Compound; System; Functional; Remark; Result; experiment
Al,Si-codoped polar orthorhombic (Pca2_1) ZrO2 with Al on 12.5% and Si on 6.25% of the cation sites and compensating vacancies on 3.12% of the O sites; stress-free, one quasi-random Zr26Al4Si2O62 cell; r²SCAN; "not checked against measurements; the polar phase is strongly distorted"; "lattice constant a 5.297 angstrom; b 5.013 angstrom; c-axis lattice constant 5.042 angstrom"; -
AuCu3-type Ga3Sc; -; PBEsol; -; a 4.0476 angstrom; a = 4.095 Å (diffraction)